DFT results

As measured, ZrPd3 (P63/mmc) has a formation enthalpy of -338 kJ/mol.
Task: estimate the GGA-PBEsol result for ZrPd3 (Pm-3m).
Answer: enthalpy of formation -0.84 eV atom⁻¹

Q: What does r²SCAN give for HfGeP (P4/nmm)?
A: The enthalpy of formation is -0.77 eV atom⁻¹.

When SiO2 (P3221) is measured, the volume is 12.56 Å³/atom (diffraction).
Q: What does rigid-ion Morse (force field) give for silica (C2/m, No. 12)?
A: The atomic volume is 8.8 Å^3/atom.

Q: What does r²SCAN give for CsKLi$_{2}$Se$_{4}$Zr (P2, No. 3) (-2% uniaxial strain along [100])?
A: The wavenumber of the lowest-lying optical phonon at the Brillouin zone centre (negative if imaginary) is 26.30 cm^-1, the one-third of the trace of the high-frequency dielectric tensor is 3.805 and the n$_{∞}$ (orientational average) is 1.951.

Task: estimate the PET-MAD-S 1.6+D3(BJ) (machine-learned potential) result for ordered SnP$_{0.5}$As$_{0.5}$ (R3m, No. 160) (remark: without LO-TO splitting).
Answer: highest phonon wavenumber at q = 0 (without LO–TO splitting) 368 cm^-1

Task: estimate the GGA-PBEsol result for Bi$_{3}$Eu$_{2}$ (Immm, No. 71).
Answer: wavenumber of the lowest-lying optical phonon at the Brillouin zone centre (negative if imaginary) 32.64 cm^-1

Task: estimate the MACE-MPA-0 (machine-learned potential) result for Ta2CrCu (Fm-3m).
Answer: enthalpy of formation 0.12 eV atom⁻¹

Q: What does Stillinger-Weber (force field) give for S$_{2}$TeZn$_{3}$ (I-4m2, No. 119)?
A: The VRH shear modulus G is 29.04 GPa, the Hill-averaged Young's modulus is 78.64 GPa, the elastic stiffness constant C$_{11}$ is 167.5 GPa, the elastic stiffness constant C$_{12}$ is 62.29 GPa, the elastic stiffness constant C$_{13}$ is 68.27 GPa and the elastic stiffness constant C$_{33}$ is 100.4 GPa.

Q: What does DD-r2SCANH give for ordered MgBr$_{0.5}$I$_{1.5}$ (Pm, No. 6) (+3% uniaxial strain along [010], other dimensions held)?
A: The computed direct band gap is 5.763 eV.

Q: What does HSE06 give for CuIO$_{6}$Sr (P312, No. 149) (+0.75% uniaxial strain along [1-100])?
A: The largest local magnetic moment (spin contribution) is 1.094 μB, the strain energy is 0.363 meV atom⁻¹ and the σ (uniaxial, tension positive) is 1.164 GPa.

Q: What does optPBE-vdW give for AlHKP (P6$_{3}$mc, No. 186)?
A: The computed band gap is 2.44 eV.

Task: estimate the GGA-PBEsol result for ordered In$_{0.6}$Al$_{0.4}$As$_{0.6}$P$_{0.4}$ (Cm, No. 8).
Answer: enthalpy of formation -0.31 eV atom⁻¹

Task: estimate the HSE06 result for Li2HgSiS3Se (Cm).
Answer: density ρ 4.053 g/cm3, average nearest-neighbour interatomic distance 2.275 Å, lattice constant a 7.886 Å, b 7.806 Å, lattice constant c 6.780 Å and cell angle beta (conventional cell) 124.9 deg

Q: What does rVV10 give for MgHg2Cl6 (C2/m)?
A: The atomic volume is 25.1 Å^3/atom.

Task: estimate the sX-LDA result for Al$_{4}$As$_{3}$B$_{2}$Sb$_{3}$ (P3m1, No. 156).
Answer: computed band gap 0.00 eV

Task: estimate the PET-MAD-S 1.6 (machine-learned potential) result for Al4PAs3 (Pmm2) (-4.5% uniaxial strain along [001]).
Answer: average κ$_{L}$ at room temperature 58.51 W/m·K and directionally averaged lattice thermal conductivity at room temperature without isotope scattering 58.51 W/m·K